{"compound": "Heusler TiCu₂Al", "experiment": "volume = 13.66 Å³/atom (diffraction)", "method": "HSE06 hybrid DFT", "volume [Å³ per atom]": 13.5}
{"compound": "CsInW₂O₈", "space_group": "#164", "system": "-2% biaxial strain in the (10-10) plane", "method": "r2SCAN meta-GGA", "remark": "without LO-TO splitting", "ω_max(Γ) [cm⁻¹]": 1024}
{"compound": "BeHg3S4", "space_group": "I-42m", "system": "-0.5% biaxial strain in the (001) plane", "method": "PET-OMAD-S (machine-learned potential)", "elastic strain energy [meV atom⁻¹]": 0.224, "average in-plane stress (tensile positive) [GPa]": -0.333}
{"compound": "CaIrGe3", "space_group": "I4mm", "method": "GGA-PBEsol", "electron-phonon resistivity at 300 K [uOhm cm]": 29.9}